titanium(IV) oxide-II, +1.8% [001]/[100] shear strain / PBEsol (remark: without LO-TO splitting) / highest Γ-point phonon frequency 806 1/cm [experiment: unstrained TiO2 (rutile, P42/mnm): highest zone-centre phonon 826 cm⁻¹ (B2g, highest Raman-active mode)]
SnSi2 (Imma, #74) / revTPSS / calculated band gap Eg 0.00 eV
B5PAsSb3 (Imm2, #44), external pressure of 1 GPa / HSE06 / calculated band gap Eg 0.70 eV
SrPd2In (P6_3/mmc, #194) / r2SCAN+SOC / V/N 23.7 Å³/atom
PtZn2 (P-3m1) / PBEsol / minimum optical phonon frequency ω_min at the Γ point (imaginary modes negative) 82.53 1/cm
PdRh2Zn (I-4m2, #119) / PBEsol / DOS within ~0.2 eV of EF 1.038 states/eV per atom / mean magnitude of the group velocity on the Fermi surface 2.285 10⁵ m/s / Voigt–Reuss–Hill shear modulus 87.38 GPa / Young's modulus (Voigt–Reuss–Hill average) 231.9 GPa / elastic tensor component C11 296.7 GPa / elastic tensor component C12 194.0 GPa
SrTiP2O8 (C2/m) / PBEsol / V/N 12.9 Å³/atom [experiment: SrTiP2O8 (C2/c): volume 12.90 Å³/atom (293 K, diffraction)]
Ti2MoZn3 (P4/mmm, #123) / PBEsol / V/N 14.5 Å³/atom
W2C (tungsten hemicarbide) (R-3m, #166) / r²SCAN / ΔEf 0.01 eV/atom [experiment: W2C (phase not stated): formation enthalpy -26.359 kJ/mol (298 K)]
LaPdZnGe2 (I-4m2, #119), +2% (110) biaxial strain, out-of-plane dimension fixed / r²SCAN / mean nearest-neighbour distance 2.720 Å / shortest bond length from La to its first coordination sphere 3.281 Å / maximum first-shell La–neighbour separation r_max 3.462 Å
Hf2N2Se (P6_3/mmc, #194), (0001) plane strained biaxially by +1.5% / HSE06 / calculated band gap Eg 1.48 eV
Sc3YAl2N6 (P-3m1) / r²SCAN / ΔEf -1.80 eV/atom
AgCu2I4 (I-4) / LDA / DOS within ~0.2 eV of EF 0.771 states/eV per atom
Hg2BeSSe2 (P3m1, #156) / PBEsol / elastic tensor component C44 16.69 GPa / Poisson's ratio (Voigt–Reuss–Hill average) 0.376 / polycrystalline P-wave velocity 3.296 km/s / shear sound speed (polycrystalline) 1.468 km/s / ΘD (elastic) 172.4 K
CsAuHgTe2 (Cmme, #67) / optB88-vdW / harmonic average of the effective mass of holes over crystal directions 0.483 m_e
MgTaCu2 (P4/mmm) / LDA (remark: doubtful: it includes the strain energy of another functional's geometry) / ΔEf 0.05 eV/atom
LiO8 (C2), -2.4% biaxial strain in the (001) plane, other dimensions held / AM05 / calculated band gap Eg 0.00 eV
AuCuAl2O4 (P-6m2), at 4 GPa / PBEsol / V/N 10.3 Å³/atom
Tl2BaSn2Te4 (C2/m, #12), uniaxial [010] strain of -1.5% / r²SCAN / a-axis lattice constant 18.62 Å / lattice parameter b 4.418 Å / c-axis lattice parameter 9.076 Å / density 6.475 g/cm^3 / mean nearest-neighbour distance 3.092 Å / shortest bond length from Ba to its first coordination sphere 3.438 Å
LiCa2AgCl6 (R3, #146) / PBEsol / ΔEf -1.93 eV/atom
CsZnI3 (Cmc21) / r²SCAN / minimum optical phonon frequency ω_min at the Γ point (imaginary modes negative) 17.43 1/cm / ε∞ (isotropic average) 3.378 / orientationally averaged refractive index in the long-wavelength limit 1.838
Ni3N (P6322) / r²SCAN / V/N 9.6 Å³/atom
B4P2AsSb (P-4m2) / LDA / ΔEf -0.06 eV/atom
InAlGaAs2Sb (Cm) / HSE06 / formation energy referenced to the Cm phases of InGa2As2Sb and InAl2As2Sb 6.746 meV per atom
MgPt5 (Cmmm) / PBEsol / K0 235 GPa
wurtzite magnesium selenide (P6_3mc, #186), +2.4% (10-10) biaxial strain, out-of-plane dimension fixed / RS-DDH / calculated band gap Eg 3.86 eV [experiment: unstrained MgSe (zinc blende, F-43m): band gap 4.05 eV (300 K)]
chloromagnesite (anhydrous magnesium chloride), +5.4% [1-100]/[11-20] shear strain / HSE06+D3 / calculated band gap Eg 7.00 eV [experiment: unstrained MgCl2 (R-3m): band gap 9.2 eV]
Sr2CaTe3 (P-3m1, #164) / GW (G0W0 from PBE) / calculated direct gap Eg,dir 3.772 eV
KLi2Sb (R-3m) / MACE-MPA-0+D3(BJ) (machine-learned potential) / K0 21 GPa
LiO (P-6m2) / PBE0 / calculated direct gap Eg,dir 5.231 eV [experiment: LiO (P63/mmc): optical gap 3.0 eV (powder, 295 K, UV/Vis diffuse reflectance)]
Sc2MoAl2Ga (C2/m, #12) / r²SCAN / a-axis lattice constant 9.205 Å / lattice parameter b 5.336 Å / c-axis lattice parameter 5.333 Å / density 4.811 g/cm^3 / mean nearest-neighbour distance 2.794 Å / angle between the a and c axes of the conventional cell 125.3 degrees
Cu5Si (P-62m), -3% uniaxial strain along [11-20] / HSE06 (remark: without LO-TO splitting) / highest Γ-point phonon frequency 278 1/cm